Calculated properties

TM predicts that Cd4 Pd1 Pt1 [No. 123] has a density of states within about 0.2 eV of the Fermi level of 0.306 states/eV per atom.
r²SCAN predicts that Ge1 Rh2 Si1 Sr1 [No. 8] has a lattice constant a of 10.77 Å, a lattice constant b of 5.870 Å, a lattice constant c of 10.33 Å, a density of 7.053 g/cm³, a mean distance to the nearest neighbour of 2.557 Å and a β of the conventional cell of 121.4 °.
MACE-MPA-0 (machine-learned potential) gives Cd1 Hg1 S1 Se1 [No. 156] (-2.4% (0001) biaxial strain, out-of-plane dimension fixed) an energy relative to the unstrained cell of 10.59 meV/atom and a mean in-plane stress, positive in tension of -2.604 GPa.
HSE06 predicts that Hg1 Mg2 S2 Se1 [No. 160] has a calculated band gap of 1.62 eV.
LDA predicts that Ag1 Al3 Ni1 [No. 8] (remark: doubtful: it includes the strain energy of another functional's geometry) has a formation energy of -0.24 eV/atom.
HSE06 predicts that Hf1 O4 Ti1 [No. 6] has a bulk modulus of 230 GPa. Measurements on Hf1 O4 Ti1 (columbite-type (alpha-PbO2), disordered cations, Pbcn) find a bulk modulus of 147 GPa (ceramic, 300 K, high-pressure x-ray diffraction).
r2SCAN+D3(BJ) gives Ge1 O8 Si3 [No. 121] a formation energy of -2.54 eV/atom.
HISS gives Ag3 Mn3 S8 V1 [No. 166] (ε_biax = +1.5% in the (0001) plane) a density of states within about 0.4 eV of the Fermi level of 0.140 states/eV per atom, a spin polarisation near the Fermi level of 99.86 %, a largest spin moment on one atom of 4.294 μB, an energy relative to the unstrained cell of 2.428 meV/atom and a mean in-plane stress, positive in tension of 1.334 GPa.
MACE-MPA-0 (machine-learned potential) predicts that Hf4 Ni3 [No. 191] (lattice parameters set to Ta4Ni3 values) has a shear modulus (Hill average) of 66.22 GPa, a Young's modulus (Hill average) of 180.8 GPa, an elastic constant C11 of 357.5 GPa, an elastic constant C12 of 169.5 GPa, an elastic constant C13 of 154.4 GPa and an elastic constant C33 of 342.7 GPa.
revTPSS gives zincblende HfN a density of states within about 0.2 eV of the Fermi level of 0.319 states/eV per atom and an energy relative to the P63/mmc structure of 381.5 meV/atom.
r²SCAN predicts that Ag1 Cs3 Ge4 [No. 59] has a formation energy of -0.27 eV/atom.
rev-vdW-DF2 gives Br1 Cl7 Ga2 O2 Ta2 [No. 1] a volume of 23.4 Å³/atom.
r²SCAN gives In2 Se1 [No. 164] (remark: doubtful: it includes the strain energy of another functional's geometry) a formation energy of -0.38 eV/atom.
GGA-PBEsol gives Al1 Ga1 In2 N4 [No. 44] an electron effective mass of 0.12 m_e.
PET-OMAD-S (machine-learned potential) predicts that Cd6 Hg2 S7 Se1 [No. 156] (ε_biax = +1% in the (11-20) plane) has an energy relative to the unstrained cell of 1.157 meV/atom and a mean in-plane stress, positive in tension of 0.753 GPa.
GGA-PBEsol gives Si6 V1 W2 [No. 71] (uniaxially strained by +0.8% along [100]) a calculated band gap of 0.00 eV.